Crystal, Symmetry, Method, Heat of formation [eV atom⁻¹], lab value
B2 TiAl, Pm-3m, PET-OMAD-S (machine-learned potential), -0.31, TiAl (P4/mmm): formation enthalpy -70.2 kJ/mol
Ag2AlGaSe4, I-4, LDA, -0.50, -